Formula, Space group, System, Theory, Remark, Result, measured
FeNiSn2, P6/mmm, pressurized to 6 GPa, PET-OMat-S (machine-learned potential), -, cell volume per atom 16.9 Å³ per atom, -
wurtzite lithium bromide, -, -4.5% uniaxial strain parallel to [1-100], DFT-LDA, -, average high-frequency dielectric constant 2.885; mean long-wavelength refractive index 1.698, "unstrained LiBr (Fm-3m): electronic permittivity 3.2 (square of refractive index); unstrained LiBr (NaCl type, Fm-3m): refractive index 1.784 (at 589 nm, 291 K)"
zinc-blende GaP, F-43m, -, AM05, -, calculated smallest direct gap 1.795 eV, "smallest direct gap 2.78 eV (298 K, at zone centre)"
CdZn2S3, P3m1, -1.5% uniaxial strain parallel to [11-20], HSE06@PBE, -, calculated E_g 2.32 eV, -
W2Se3S, -, "2D form, uniaxial Δa/a_0 = +3%, with a the shortest lattice vector", HSE06@PBE, -, calculated smallest direct gap 1.917 eV, -
AlPO4 (aluminium phosphate), I-4, biaxially strained by -1% in the (001) plane, r2SCAN meta-GGA, -, cell volume per atom 15.1 Å³ per atom, unstrained AlPO4 (I-4): volume 12.94 Å³/atom (diffraction)
2H-tungsten diselenide, -, -, rev-vdW-DF2, -, second-order elastic constant C33 45.44 GPa; second-order elastic constant C44 15.91 GPa; Poisson's ratio (Voigt–Reuss–Hill average) 0.197, "WSe2 (2H, P63/mmc): C33 52.1 GPa (few layers, 300 K, Raman spectroscopy with linear chain analysis), C44 18.6 GPa (few layers, 300 K, Raman spectroscopy with linear chain analysis)"
Li4CuFeO4, P2/m, -, MACE-MPA-0 (machine-learned potential), -, bulk elastic modulus 76 GPa, -
Sc4In2GaAlN8, Cm, "uniaxial strain ∥ [010]: +4.5%, transverse dimensions constant", DFT (PBEsol), -, average electron effective mass 0.45 mₑ, -
InSe (indium monoselenide), I4/mcm, -, r2SCAN meta-GGA, -, lowest optical phonon frequency at Γ (imaginary shown as negative) -39.40 1/cm, -
GeSSe, -, 2D form, DFT (PBEsol), -, lowest optical phonon frequency at Γ (imaginary shown as negative) 127.2 1/cm, -
Al2PAs, P3m1, biaxially strained by +3% in the (0001) plane, PBE+D3(BJ), without LO-TO splitting, maximum zone-center phonon frequency (no LO-TO splitting) 410 1/cm, -
MgCdC12, P6/mmm, -, DFT (PBEsol), doubtful, density of electronic states g(E) within roughly 0.4 eV on either side of the Fermi level 0.142 states/eV per atom, -
NiCuAl4, P4/mmm, -, DFT (PBEsol), doubtful: it includes the strain energy of another functional's geometry, E_form -0.22 eV per atom, -
ScGa2N3, P3m1, -, PET-OMat-S (machine-learned potential), -, Hill-averaged shear modulus G_H 68.65 GPa; E_VRH 178.5 GPa; second-order elastic constant C11 270.0 GPa; second-order elastic constant C12 92.39 GPa; second-order elastic constant C13 77.82 GPa; second-order elastic constant C33 304.0 GPa, -
SiGe, I-4m2, -, DFT (PBE), -, density of electronic states g(E) within roughly 0.2 eV on either side of the Fermi level 0.374 states/eV per atom; mean magnitude of the group velocity on the Fermi surface 13.05 10⁵ m/s, -